{"formula": "orthorhombic SrCuF4", "sg": "Pnma, no. 62", "xc": "r2SCAN+rVV10", "bulk elastic modulus [GPa]": 58}
{"formula": "rhombohedral Y6Mg22Zr", "sg": "R3m, no. 160", "xc": "r²SCAN", "ΔH_f [eV per atom]": 0.0}
{"formula": "monoclinic Ta2FeOsAl2", "sg": "P21/m, no. 11", "case": "(10-2) facet", "xc": "r²SCAN", "work function φ [eV]": 4.5}
{"formula": "monoclinic lanthanum disilicate (La2Si2O7)", "sg": "C2/m, no. 12", "xc": "G0W0 from r2SCAN (with r2SCAN's spin-orbit coupling added)", "theoretical direct QP gap (G₀W₀+SOC) [eV]": 7.58, "lowest direct bandgap relative to the fundamental bandgap (one-shot GW with spin-orbit interaction) [eV]": 0.14}
{"formula": "hexagonal CsSnP", "sg": "P63mc, no. 186", "xc": "r²SCAN", "D_calc [g/cm³]": 4.62, "E_compound − E_competing phases [meV/atom]": 36, "E_coh per atom [eV per atom]": 2.86}
{"formula": "monoclinic TeSe2", "sg": "C2, no. 5", "case": "(310) facet", "xc": "r2SCAN+rVV10", "surface energy σ [J/m2]": 0.3}
{"formula": "cubic Sc2WN4", "sg": "Fd-3m, no. 227", "xc": "r²SCAN", "ΔH_f [eV per atom]": -1.4}
{"formula": "rhombohedral CsNdS2", "sg": "R-3m, no. 166", "xc": "DD-RSH-CAM", "remark": "4f levels left out", "theoretical smallest vertical gap relative to the band gap E_g, both from DD-RSH-CAM [eV]": 0.43}
{"formula": "rhombohedral BiAlO3", "sg": "R3c", "xc": "HSE06 with spin-orbit coupling", "offset of the lowest direct bandgap above the fundamental bandgap (HSE06 hybrid functional with spin–orbit interaction) [eV]": 0.01, "HSE06 band gap reduction due to spin-orbit coupling [eV]": 0.43}
{"formula": "tetragonal Li2SrAl2O2N2", "sg": "P42/m, no. 84", "xc": "an estimate of Ce³⁺'s light (PBEsol ΔSCF and a learned potential's force constants, scaled to measurement)", "estimated Ce³⁺ 5d→4f emission energy [eV]": 2.47}
{"formula": "tetragonal Mg2Ir5AlB2", "sg": "P4/mbm, no. 127", "case": "(110) facet", "xc": "r²SCAN", "surface energy σ [J/m2]": 2.2}
{"formula": "monoclinic Tm4GaTe3", "sg": "P2/c, no. 13", "xc": "GGA-PBEsol", "D_calc [g/cm³]": 8.86, "E_compound − E_competing phases [meV/atom]": 10, "electronic density of states at the Fermi level N(E_F) [per eV per atom]": 0.30}
{"formula": "triclinic NiPt3", "sg": "P-1, no. 2", "xc": "r²SCAN", "ΔH_f [eV per atom]": -0.1}
{"formula": "monoclinic boron monoselenide (BSe)", "sg": "C2/m, no. 12", "xc": "vdW-DF-cx", "ΔH_f [eV per atom]": -0.2}
{"formula": "tetragonal spinel cobalt manganite", "observed": "CoMn2O4 (spinel): saturation moment per atom = 0.014 μB (4 K)", "xc": "r2SCAN+U", "remark": "the magnetic order is undecided", "maximum local magnetic moment [μB]": 3.33, "magnetisation μ_0M [T]": 0.00, "energy of the lowest non-ferromagnetic order relative to the ferromagnetic state [meV per magnetic atom]": -57}
{"formula": "monoclinic Au2Ti5Sn17O48", "sg": "C2, no. 5", "xc": "r2SCANh", "remark": "the magnetic order is undecided", "magnetic moment per atom [Bohr magnetons per atom]": 0.0}
{"formula": "monoclinic SrBiNiTaO6", "sg": "Pc, no. 7", "xc": "HSE", "ΔH_f [eV per atom]": -2.3}
{"formula": "rhombohedral Ba8As3Te3", "sg": "R3, no. 146", "xc": "r²SCAN", "remark": "the magnetic order is undecided", "maximum local magnetic moment [μB]": 0.04, "magnetisation μ_0M [T]": 0.01, "unsigned degree of spin polarisation at E_F [%]": 35}
{"formula": "rhombohedral InAl4Sb4As", "sg": "R3m, no. 160", "xc": "r2SCAN+rVV10", "ΔH_f [eV per atom]": -0.3}
{"formula": "Zn4Ta3NF20", "sg": "C2/m", "xc": "r²SCAN", "magnetic moment per atom [Bohr magnetons per atom]": 0.0}
{"formula": "orthorhombic BaPt3O6", "sg": "Cmmm, no. 65", "xc": "HSE", "theoretical direct band gap [eV]": 0.73}
{"formula": "monoclinic mercury(II) molybdate (HgMoO4)", "sg": "C2/c, no. 15", "case": "(010) facet", "xc": "r2SCAN+U", "surface energy σ [J/m2]": 0.4}
{"formula": "trigonal Na4Mg2Sn6B9N9Se16", "sg": "P3m1, no. 156", "xc": "HSE", "theoretical direct band gap [eV]": 1.08}
{"formula": "tetragonal Cu2AuTaTe4", "sg": "P-42m, no. 111", "case": "H_{i} defect", "xc": "r2SCAN+rVV10, against HSE06's band edges", "depth of the donor charge transition level from the CBM [eV]": 1.02, "acceptor level above the VBM [eV]": 0.57, "deepest defect transition level, from the nearer of the VBM and CBM [eV]": 0.57, "formation energy of interstitial H⁺ with the Fermi level at the valence band maximum [eV]": 1.44}